Computed values

r²SCAN gives Al$_{2}$Si (aluminum silicide) in Pmma, no. 51 a volume of 17.4 Å³ per atom.
r²SCAN+rVV10 predicts that Cs$_{2}$Ni$_{3}$Te$_{4}$ (cesium nickel telluride) in Ibam, no. 72 has a volume of 29.6 Å³ per atom.
r²SCAN predicts that FeIn$_{4}$Si$_{5}$ (iron indium silicide) in P3m1, no. 156 has a volume of 20.9 Å³ per atom.
r²SCAN+rVV10 predicts that FeAl$_{3}$O$_{6}$ (iron aluminum oxide) in P$\bar{6}$m2, no. 187 has a volume of 9.4 Å³ per atom.
r²SCAN predicts that Na$_{4}$IrO$_{4}$ (sodium iridium oxide) in I4/m, no. 87 has a volume of 13.2 Å³ per atom.
r²SCAN predicts that Ti8Si in R32 has a volume of 16.7 Å³ per atom.
r²SCAN gives Nb3V2Ge in Fd-3m a volume of 16.1 Å³ per atom.
r²SCAN predicts that the Y-Cu compound Y$_{5}$Cu$_{6}$ in Cmmm, no. 65 has a volume of 20.7 Å³ per atom.
r²SCAN gives ZnNbF$_{6}$ (zinc niobium fluoride) in P4$_{2}$nm, no. 102 a volume of 13.9 Å³ per atom.
r²SCAN+U predicts that VO2 in I-4 has a volume of 22.8 Å³ per atom. When VO2 (P21/c) is measured, the volume is 9.84 Å³/atom (diffraction).
r²SCAN+rVV10 predicts that CsPbBSe$_{3}$ in Pnma, no. 62 (spin-unpolarized) has a volume of 33.1 Å³ per atom.
r²SCAN+rVV10 gives NbAl$_{2}$C$_{3}$ (niobium aluminum carbide) in P$\bar{3}$m1, no. 164 a volume of 11.2 Å³ per atom.
r²SCAN gives MgMn$_{4}$Ge$_{3}$ (magnesium manganese germanide) in Ama2, no. 40 a volume of 15.1 Å³ per atom.
r²SCAN predicts that the Cr-Ru-Al compound CrRuAl$_{3}$ in Cmcm, no. 63 has a volume of 13.9 Å³ per atom.
r²SCAN+rVV10 gives Th3P4-type Th$_{3}$Sb$_{4}$ a volume of 30.0 Å³ per atom. Experiment gives it a volume of 29.51 Å³/atom (diffraction).
r²SCAN predicts that Mo$_{4}$MnFe$_{3}$Si$_{4}$ (molybdenum manganese iron silicide) in Pm, no. 6 has a volume of 13.1 Å³ per atom.